Simulation summary

Bi3Au2 (space group P63/mmc, no. 194); DFT-PBEsol; bulk modulus: 81 GPa
AgK2Br7 (space group I4/mmm, no. 139); WC (remark: doubtful); hole mass (harmonic mean over directions): 0.468 m_e
Co7Rh5 (space group P3m1, no. 156); hybrid DFT (HSE06); magnetic moment: 1.5 μB per atom
CrRbI3 (space group C2/m, no. 12), FM state; hybrid DFT (HSE06); magnetic moment: 0.8 μB per atom
wadsleyite (Mg2SiO4) (space group Imma), +1.2% biaxial strain in the (001) plane; PET-OMAD-S (machine-learned potential); volume: 10 Å³ per atom; vs experiment: unstrained Mg2SiO4 (Imma): volume = 9.61 Å³/atom (diffraction)
Co4KRbTe4 (space group C2/m, no. 12), FM state; DFT-PBEsol; density of states within about 0.2 eV of the Fermi level: 0.855 states/eV per atom; spin polarisation near the Fermi level: 18.65 %; largest spin moment on one atom: 0.741 μB
MoWSTe3 (space group P3m1, no. 156); rev-vdW-DF2; computed band gap: 0.0 eV
BaScAuTe3 (space group Cmcm), -2.4% biaxial strain in the (001) plane; AM05; computed smallest direct gap: 0.370 eV
TiAlAgTe4 (space group I-4, no. 82); DFT-PBEsol; hole mass (harmonic mean over directions): 0.490 m_e
Nb3TiC4 (space group Pmm2, no. 25); DFT (LDA); density of states within about 0.2 eV of the Fermi level: 0.469 states/eV per atom
C6H5FN2 (space group P-1, no. 2), 6 GPa; rVV10 (remark: doubtful: this method may have relaxed the cell to another structure than the given one); hole mass (harmonic mean over directions): 3.284 m_e
InAlK2Sb2 (space group Cm, no. 8); DFT (r2SCAN); bulk modulus: 24 GPa
Zn7S5SeTe (space group R3m), +1% uniaxial strain along [0001]; Stillinger-Weber (force field); energy relative to the unstrained cell: 0.623 meV/atom; uniaxial stress, positive in tension: 0.909 GPa
C10H10Br6IN2P (space group C2/m, no. 12); DD-r²SCANH; computed band gap: 3.1 eV
PbPd5P (space group P4/mmm, no. 123); MS2; volume: 16 Å³ per atom
Rh9CrV2 (space group P4/mmm, no. 123); DFT-PBEsol; lowest optical phonon at the zone centre (negative if imaginary): 108.8 cm⁻¹
TiScNa2O4 (space group P2/m, no. 10), +2.4% equibiaxial strain in (001), other strain components zero; DFT-PBEsol; density of states within about 0.2 eV of the Fermi level: 0.388 states/eV per atom; spin polarisation near the Fermi level: 90.81 %; largest spin moment on one atom: 0.759 μB; energy relative to the unstrained cell: 11.68 meV/atom; mean in-plane stress, positive in tension: 7.034 GPa
BiBa2I (space group R-3m, no. 166); DFT (r2SCAN); computed band gap: 1.2 eV
Pb2ScBiO6 (space group R-3); RPA@r²SCAN; formation energy: -1.8 eV per atom
Zn2BeMgO4 (space group I-42m, no. 121); MACE-MPA-0 (machine-learned potential); elastic constant C44: 86.16 GPa; Poisson's ratio (Hill average): 0.315; longitudinal speed of sound in a polycrystal: 6.809 km/s; transverse speed of sound in a polycrystal: 3.541 km/s; elastic Debye temperature: 534.3 K
Cu4Pd5 (space group I4/mmm, no. 139), under biaxial strain of -2% in the (100) plane; DFT (r2SCAN); density of states within about 0.2 eV of the Fermi level: 0.692 states/eV per atom; energy relative to the unstrained cell: 8.368 meV/atom; mean in-plane stress, positive in tension: -4.871 GPa
Fe3S4 (space group C2/m, no. 12); PET-OMat-S (machine-learned potential); formation energy: -0.4 eV per atom
TaMnIrNi (space group Pmmm); DFT (LDA) (remark: doubtful); volume: 13 Å³ per atom
CrAgNaO4 (space group I-4, no. 82); vdW-DF2; electron effective mass: 1.43 electron masses